We ran r²SCAN+rVV10 on PbZnO2 (P4mm) and found that its volume is 17 Å³/atom.
We ran PBEsol on CsKGe2Bi2 (P3m1) and found that its volume is 35 Å³/atom.
When HfCo3B2 (P6/mmm) is calculated with r2SCAN, the volume is 10 Å³/atom. In the lab, it shows a volume of 10.27 Å³/atom (diffraction).
When TlNbOBr4 (C2) (+1.6% biaxial strain in the (010) plane) is calculated with r²SCAN+rVV10, the volume is 28 Å³/atom.
When C9H5N (P-1) (at 3 GPa) is calculated with HSE06+D3(BJ) (remark: doubtful: the cell isn't fully relaxed), the volume is 9 Å³/atom. As measured, C9H5N (P-1) at ambient pressure has a volume of 11.28 Å³/atom (120 K, diffraction).
We ran PET-OMat-S (machine-learned potential) on MnRu3 (Pmmn) (+2.4% biaxial strain in the (001) plane) and found that its volume is 14 Å³/atom.
When Ta8Sb (I4/mmm) is calculated with r²SCAN+SOC, the volume is 18 Å³/atom.
When ordered YAs0.5Sb0.5 (P-6m2) is calculated with PET-MAD-S 1.6 (machine-learned potential), the volume is 28 Å³/atom.
We ran r²SCAN+D3(BJ) on Ga2Te2S3 (C2/m) and found that its volume is 26 Å³/atom.
When In5Ga3P4As4 (Cm) (+1% biaxial strain in the (010) plane) is calculated with SevenNet-0 (machine-learned potential), the volume is 26 Å³/atom.
We ran r2SCAN on GdY3Lu4O12 (Pm) and found that its volume is 14 Å³/atom.
We ran r2SCAN on CsTl2NbSe4 (I-42m) and found that its volume is 35 Å³/atom.
We ran r2SCAN on BaMg2LaFe (P4/mmm) (-1% biaxial strain in the (001) plane) and found that its volume is 28 Å³/atom.
When Hf2Cu2GeSiSb2 (P-4m2) is calculated with WC, the volume is 18 Å³/atom.
We ran BEEF-vdW on FrHgCu2S2 (C2/m) and found that its volume is 32 Å³/atom.
When WO3 (P-421m) (+0.5% biaxial strain in the (110) plane) is calculated with PBEsol, the volume is 14 Å³/atom. When unstrained WO3 (P21/c) is measured, the volume is 13.24 Å³/atom (diffraction).
When SnGeSSe (P21/m) (+2% biaxial strain in the (001) plane) is calculated with rev-vdW-DF2, the volume is 25 Å³/atom.
When ordered Cd0.5Hg0.5Se (R3m) is calculated with PET-OMat-S+D3(BJ) (machine-learned potential), the volume is 29 Å³/atom.
When Hf5Ge3 (P63/mcm) (-1% biaxial strain in the (0001) plane) is calculated with PET-OMat-S (machine-learned potential), the volume is 19 Å³/atom.
When Sc3PtNi2 (P4/mmm) is calculated with LDA, the volume is 15 Å³/atom.
We ran PET-OMat-S (machine-learned potential) on YAu (Cmcm) and found that its volume is 24 Å³/atom. When YAu (Pm-3m) is measured, the volume is 22.54 Å³/atom (diffraction).
When PoPBr (P3m1) is calculated with rev-vdW-DF2, the volume is 27 Å³/atom.
We ran r2SCAN on Mg6MnAs2 (P-62c) (remark: not the ground state) and found that its volume is 20 Å³/atom.
When C17H13F3O5S (P-1) (at 1 GPa) is calculated with r²SCAN+D3(BJ), the volume is 9 Å³/atom. When C17H13F3O5S (P-1) at ambient pressure is measured, the volume is 10.85 Å³/atom (273 K, diffraction).